Calculated properties

- tetragonal F5 N1 Rb2 W1 (I4mm): an optimally tuned hybrid (PBE-based) tuned fraction of short-range exact exchange 32.6 %, spread of the Wannier function used for tuning 3.74 Å²
- tetragonal Ge2 Sr1 Ti2 (I4/mmm): r2SCAN meta-GGA ρ 4.97 g/cm3, decomposition energy (negative if stable) 137 meV atom⁻¹, energy of cohesion 4.38 eV/atom, DOS(E_F) 0.43 per eV per atom
- orthorhombic Ac3 N3 O4 (Cmmm): r2SCANh enthalpy of formation -2.45 eV/atom
- ZrCu4Al (F-43m): r2SCAN meta-GGA G 47 GPa, modulus of elasticity 128 GPa
- orthorhombic Gd1 Ni1 Si1 (Pnma): r2SCAN meta-GGA magnetization M 0.00 μB/atom
- Sc3Ni2Si2 (C2/m): GGA-PBE ρ 4.43 g/cm3, decomposition energy (negative if stable) 79 meV atom⁻¹, energy of cohesion 5.15 eV/atom, DOS(E_F) 0.56 per eV per atom
- L10 MnPt: GGA-PBE largest atom-resolved magnetic moment 3.68 Bohr magnetons, volume magnetization μ_0M 0.00 T, absolute DOS spin polarization at E_F 0.0 %, energy of the lowest non-ferromagnetic order relative to the ferromagnetic state -312 meV per magnetic atom; vs experimental value: ordered moment = 4.3 μB (tetragonal, for Mn, 290 K)
- orthorhombic Ag1 Br1 Hg1 S1 (Pmc21): r2SCAN meta-GGA enthalpy of formation -0.38 eV/atom
- triclinic Ce3 O12 Y4 (P-1): HSE06 hybrid DFT computed band gap E_g 3.80 eV
- orthorhombic Ni1 O2 Sr1 (Cmcm): r2SCAN+rVV10 average volume per atom 13.6 A^3/atom; vs experimental value: volume = 14.34 Å³/atom (diffraction)
- hexagonal O9 Ti7 (P-6): GGA-PBE computed band gap E_g 0.00 eV
- orthorhombic Fe2 P1 Sc2 Si1 (Pmc21): r2SCAN meta-GGA ρ 4.81 g/cm3, decomposition energy (negative if stable) 19 meV atom⁻¹, energy of cohesion 5.09 eV/atom, DOS(E_F) 0.29 per eV per atom
- monoclinic Fe2 O5 V1 (Cc): r2SCAN+U average volume per atom 10.3 A^3/atom
- orthorhombic As2 Ga1 K3 (Ibam): HSEsol computed minimum direct band gap 1.22 eV, ρ 3.02 g/cm3, decomposition energy (negative if stable) -15 meV atom⁻¹
- hexagonal Cl3 Mo1 (P63/mcm), u: 3.7, j: 0.76, double counting: following, kelvin: 600: PBEsol+DMFT at 600 K with U = 3.7 eV and J = 0.76 eV magnetic-ion share of the DMFT DOS at the gap edge where that share is smaller (0 if gapless or if a wide band sets the gap) 81 %
- orthorhombic C2 Co1 Eu1 (Amm2): r2SCAN meta-GGA largest atom-resolved magnetic moment 6.57 Bohr magnetons, volume magnetization μ_0M 1.34 T, absolute DOS spin polarization at E_F 95 %
- rhombohedral La1 Nb3 O6 (R32): G0W0 with the Wannier-Mott model (from r2SCAN) lowest direct excitonic transition energy from G₀W₀ and the Bethe–Salpeter equation 2.29 eV
- CaYMnGe2 (Cmcm), double counting: fixed, kelvin: 600: PBEsol+DMFT at 600 K with a fixed double counting magnetic-ion share of the DMFT DOS at the gap edge where that share is smaller (0 if gapless or if a wide band sets the gap) 0.0 %
- V2AlB6 (P6/mmm): r2SCAN meta-GGA bulk elastic modulus 264 GPa
- tetragonal B1 F5 Mn1 (I-4): r2SCAN+U+rVV10 magnetization M 0.00 μB/atom
- triclinic Br2 Cl2 Te15 (P1): HSE06 hybrid DFT computed minimum direct band gap 1.05 eV
- rhombohedral Ge1 I6 Pt1 (R-3): r2SCAN+D4 computed band gap E_g 0.62 eV
- hexagonal Bi1 Li3 Se3 (P63): GGA-PBE enthalpy of formation -0.88 eV/atom
- orthorhombic Fe3 Mg3 O8 (Imm2): r2SCAN+U ρ 4.15 g/cm3, decomposition energy (negative if stable) 47 meV atom⁻¹, DOS(E_F) 0.22 per eV per atom
- tetragonal B4 Fe1 Lu2 Mn3 (P42/mcm): r2SCAN meta-GGA magnetization M 0.00 μB/atom
- orthorhombic Br2 C1 N1 P1 (Pnma): r2SCAN+D4 ρ 2.88 g/cm3, decomposition energy (negative if stable) 429 meV atom⁻¹
- tetragonal Cd1 In2 S4 (I-4): r2SCAN+rVV10 average volume per atom 25.5 A^3/atom; vs experimental value: Cd1 In2 S4 (Fd-3m): volume = 22.48 Å³/atom (diffraction)
- Ag4TeS (P21): r2SCAN+rVV10 average volume per atom 20.8 A^3/atom
- orthorhombic F4 W1 (Fmmm): r2SCAN+U+rVV10 magnetization M 0.00 μB/atom
- tetragonal Ag2 Br5 Na3 (I4/mmm): HSEsol magnetization M 0.00 μB/atom
- Mo4CrGeB2 (I4/mcm): r2SCAN meta-GGA bulk elastic modulus 261 GPa
- rhombohedral Mg1 Nb2 S6 Ti1 (R-3): r2SCAN meta-GGA average volume per atom 18.9 A^3/atom